DFT (LDA) predicts that InAl2N3 (space group Cmc21) has a CBM effective mass of 0.26 mₑ.
DFT-PBE predicts that tetragonal Fe6GaSn (space group P4/mmm) has a mean density of states in a window of roughly ±0.2 eV centred on E_F of 0.506 states/eV per atom, a spin polarization near E_F of -64.06 % and a maximum site-projected spin moment of 2.300 μB.
PBE0 gives hexagonal WMoS2Se2 (space group P-6m2) (at 6 GPa) a calculated VBM–CBM gap of 1.62 eV. Measurements on WMoS2Se2 (alloy, P63/mmc) find an optical gap of 1.74 eV (nanostructure, UV-Vis absorbance).
DFT-PBEsol gives tetragonal Li4AsH (space group I41/a) (-1.5% uniaxial strain along [001]) a length of lattice vector a of 5.359 Å, a c-axis length of 12.30 Å, a mass per unit volume of 1.950 g/cm³, a mean distance to the closest neighbouring atom of 1.975 Å, a d_min(H–first shell) of 1.866 Å and a largest H–ligand distance in the first coordination shell of 1.866 Å.
DFT-PBEsol gives orthorhombic W3TeO12 (space group Pmm2) a ΔE_f of -1.84 eV per atom.
DFT (r2SCAN) gives trigonal CoAl2 (space group P-3m1) (at 8 GPa) a magnetization M of 0.25 Bohr magnetons per atom.
DFT (LDA) predicts that orthorhombic CaCeCuO4 (space group Aem2) (-1% biaxial strain in the (001) plane) has a largest Ca–ligand distance in the first coordination shell of 2.660 Å and an ε_zz (z normal to the (001) plane) of 0.935 %.
DFT (LDA) predicts that rhombohedral InAl2GaS6 (space group R3) (+3.6% biaxial strain in the (11-20) plane) has an ε_zz (z normal to the (11-20) plane) of -2.789 %.
DFT-PBEsol gives Mg2Cd4Se3Te3 (space group P3m1) a length of lattice vector a of 4.431 Å, a c-axis length of 21.67 Å, a mass per unit volume of 5.039 g/cm³, a mean distance to the closest neighbouring atom of 2.674 Å, a d_min(Te–first shell) of 2.746 Å and a largest Te–ligand distance in the first coordination shell of 2.823 Å.
PW91 gives tetragonal PbZn2PSb (space group P4mm) (at 1 GPa) a mean density of states in a window of roughly ±0.2 eV centred on E_F of 0.392 states/eV per atom.
DFT (r2SCAN) predicts that orthorhombic Al4O5 (space group Cmcm) has a calculated VBM–CBM gap of 1.43 eV.
DFT-PBEsol gives D03 Fe3Ga a min. optical phonon freq. at Γ (imag. as negative) of 212.4 1/cm.
hybrid DFT (HSE06) gives orthorhombic VNbO4 (space group Cmmm) a magnetization M of 0.33 Bohr magnetons per atom.
DFT (r2SCAN) predicts that monoclinic HfZr3O8 (space group C2/m) has a ΔE_f of -3.78 eV per atom.
DFT-PBE predicts that cubic RbGeI3 (at 2 GPa) has a volume of 39.2 A^3/atom. Experiment gives RbGeI3 (Pm-3m) at ambient pressure a volume of 43.07 Å³/atom (diffraction).
MACE-MPA-0 (machine-learned potential) gives tetragonal In2NP (space group P-4m2) (on the lattice of In2NAs) (remark: without LO-TO splitting) an ω_max(Γ) of 371 1/cm.
DFT-PBEsol gives orthorhombic Pt4Ni2Ge3 (space group Amm2) (+0.5% uniaxial strain along [001]) an energy relative to the unstrained structure of 0.107 meV/atom and a uniaxial stress (+ tensile, − compressive) of 0.401 GPa.
rev-vdW-DF2 predicts that trigonal Ga2Ge2Te5 (space group P-3m1) has a mass per unit volume of 6.269 g/cm³, a mean distance to the closest neighbouring atom of 2.841 Å, a length of lattice vector a of 4.122 Å, a c-axis length of 16.61 Å and an average nearest-neighbor distance at the 6-coordinate Ga site of 2.919 Å.
DFT-PBE gives C15 Be2Ta (at 12 GPa) a min. optical phonon freq. at Γ (imag. as negative) of 185.3 1/cm.
PBE+U predicts that monoclinic Li3AgCr2O6 (space group C2/m) has a ΔE_f of -1.90 eV per atom.
PET-MAD-S 1.6 (machine-learned potential) gives Si3C2Ge (space group Cm) (remark: without LO-TO splitting) an ω_max(Γ) of 794 1/cm.
PET-OMat-S (machine-learned potential) predicts that trigonal Cd3Zn3S5Te (space group P3m1) (remark: without LO-TO splitting) has an ω_max(Γ) of 316 1/cm.
DFT-PBE gives rhombohedral GeSe (+2% biaxial strain in the (0001) plane) an energy relative to the unstrained structure of 5.450 meV/atom and an average in-plane stress (tensile positive) of 1.836 GPa.
r2SCAN+rVV10 gives orthorhombic ZrSiO4 (space group Cmmm) (remark: doubtful: it includes the strain energy of another functional's geometry) a ΔE_f of -3.19 eV per atom. Experiment gives ZrSiO4 (I41/amd) a formation enthalpy of -2035 kJ/mol, or -3.516 eV/atom (powder, 298 K, oxide melt solution calorimetry).
TPSS predicts that orthorhombic SrCaNi5Zn5 (space group Cmm2) (+3% uniaxial strain along [100], other dimensions held) has a calculated VBM–CBM gap of 0.00 eV.
rVV10 predicts that trigonal IrTe2 (space group P-3m1) has a length of lattice vector a of 4.016 Å, a c-axis length of 5.565 Å, a mass per unit volume of 9.558 g/cm³ and a mean distance to the closest neighbouring atom of 2.709 Å. As measured, it has a = 3.93, c = 5.393 Å (CdI2 type) and a density of 10.3 g/cm³ (X-ray density).
DFT (LDA) gives monoclinic Mg3Zn5O8 (space group Pm) (+1% uniaxial strain along [001]) a CBM effective mass of 0.24 mₑ.
optB88-vdW predicts that BaAgBi (space group P63/mmc) (at 1 GPa) (remark: without LO-TO splitting) has an ω_max(Γ) of 125 1/cm.
SevenNet-l3i5 (machine-learned potential) gives monoclinic Ge2SeSO6 (space group Pm) (remark: doubtful: it relaxed to a cell whose proportions differ from the given one's by over 8%; without LO-TO splitting) an ω_max(Γ) of 856 1/cm.
WC predicts that Ta2Nb4C3 (space group C2/m) (C2/m order with 50% unlike pairs) has a mean density of states in a window of roughly ±0.2 eV centred on E_F of 0.323 states/eV per atom.
DFT-PBE gives trigonal PbZn2S2Se (space group P3m1) (on the lattice of HgZn2S2Se) a hole conductivity effective mass (directional harmonic mean) of 0.905 mₑ.
MACE-MPA-0 (machine-learned potential) gives Al2NAs (space group P3m1) a volume of 16.0 A^3/atom.